First-principles data

BaNi₂Pb₂O₇ (#139), constrained to the BaNi₂Sn₂O₇ lattice by r2SCAN+rVV10 => calculated electronic band gap 0.00 eV
antifluorite potassium telluride, +4.5% [001] uniaxial strain, lateral dimensions fixed by HSE06 hybrid DFT => calculated Eg^dir 2.811 eV, energy relative to the unstrained structure 6.522 meV per atom, uniaxial stress (tension positive) 1.020 GPa
InGa2AlAs4 (P-4m2) by M06-HF => calculated Eg^dir 5.609 eV
Al2SeS (Pmn21) by DD-r2SCANH => calculated Eg^dir 2.927 eV
YFeAl₂ (#63) by HSE06 hybrid DFT => cell volume per atom 18.8 Å³/atom
Mo₂GeSi₃ (#5) by r2SCAN meta-GGA => enthalpy of formation -0.26 eV/atom
TaNi₆Cd (#123) by r2SCAN meta-GGA => lattice constant a 3.662 Å, lattice constant c 7.280 Å, crystal density 10.98 g/cm^3, mean NN distance 2.549 Å
PtGe2 (Pnnm) by optB86b-vdW => calculated electronic band gap 0.00 eV; vs experimental value: band gap 0 eV (metallic, no gap)
GaB3N3As (P3m1) by r2SCAN meta-GGA => crystal density 4.958 g/cm^3, mean NN distance 1.686 Å, lattice constant a 2.946 Å, lattice constant c 9.764 Å, average distance from the B site to the atoms in its nearest-neighbour shell 1.717 Å
Cd₂Si₂P₃Bi (#5) by MACE-MPA-0 (machine-learned potential) => enthalpy of formation -0.04 eV/atom
Mg₂GeSiP₄ (#82) by PET-OMat-S (machine-learned potential) => incompressibility 67 GPa
silica (#72), -3.6% (010) biaxial strain by PET-OMat-S (machine-learned potential) => cell volume per atom 13.0 Å³/atom; vs experimental value: unstrained SiO2 (P3221): volume 12.55 Å³/atom (diffraction)
Cd₂Be₂S₃Se (#160), [11̄00] axis strained uniaxially by -1.5% by r2SCAN meta-GGA => total (electronic + ionic) dielectric constant 9.0
CuGeAsS (#160) by HSE06 hybrid DFT (remark: doubtful) => calculated electronic band gap 0.33 eV
KRhF6 (R-3) by SevenNet-l3i5 (machine-learned potential) => cell volume per atom 18.7 Å³/atom
Mo₃Al₅ (#65), constrained to the Ta₃Al₅ lattice by DFT (PBEsol) => room-temperature resistivity 90.0 μΩ·cm
RhNiSi₂ (#99) by r2SCAN meta-GGA => DOS near EF (about ±0.2 eV) 0.315 states/eV per atom, mean carrier speed at the Fermi energy 5.413 10⁵ m/s, unscreened plasma energy averaged over polarisation directions 4.744 eV, in-plane Drude plasma frequency 4.519 eV, ħω_p,c 5.162 eV, ρ0λ averaged over transport directions 13.54 10⁻¹⁶ Ω m²
Sr3CaRh6Mg2 (R3m) by TPSS (remark: doubtful: it includes the strain energy of another functional's geometry) => enthalpy of formation -0.22 eV/atom
Sn₃Pt₂S₈Se₂ (#156) by HSE06+D3(BJ) => lowest zone-center optical phonon frequency (negative if imaginary) 18.06 cm-1
MgLaAg₂Al (#119), constrained to the MgLaCu₂Al lattice by DFT (PBEsol) => lowest zone-center optical phonon frequency (negative if imaginary) 91.42 cm-1
magnesium orthosilicate (#227), +1% (110) biaxial strain by r2SCAN meta-GGA => cell volume per atom 9.5 Å³/atom; vs experimental value: unstrained Mg2SiO4 (Fd-3m): volume 9.36 Å³/atom (diffraction)
Cs₂SeI₄ (#139), -2.4% (001) biaxial strain by HSE06 hybrid DFT => cell volume per atom 52.5 Å³/atom
CuIn₂SnBi (#156) by DFT-LDA => calculated electronic band gap 0.00 eV
barium disulfide (#71) by SevenNet-l3i5 (machine-learned potential) => enthalpy of formation -1.44 eV/atom
skippenite (Bi₂Se₂Te) (#166), [11̄00], [112̄0] shear strain component = +2.4% by DD-r2SCANH => calculated Eg^dir 1.176 eV; vs experimental value: unstrained Bi2Se2Te (alloy, R-3m): band gap 0.25 eV (ARPES at 10-80 K)
Al3B2P3As2 (R3m), +1.5% biaxial strain in the (0001) plane, other dimensions held by r2SCAN meta-GGA => lowest zone-center optical phonon frequency (negative if imaginary) 71.59 cm-1
Sn₃Se₄Te₂ (#12) by optPBE-vdW => cell volume per atom 30.0 Å³/atom
V₃In (#223) by DFT-LDA => cell volume per atom 14.3 Å³/atom
La₂Ru₂GeSi (#99) by r2SCAN+SOC => DOS near EF (about ±0.2 eV) 0.723 states/eV per atom
SnGe₃Se₃Te (#6) by rVV10 (remark: doubtful) => electron band mass 0.24 m₀
InGa2AlAs2P2 (P2) by vdW-DF3-opt1 => cell volume per atom 22.9 Å³/atom
Ag₄AuSn (#5), -3.6% [001] uniaxial strain, lateral dimensions fixed by DFT-LDA (remark: doubtful) => energy relative to the unstrained structure 14.80 meV per atom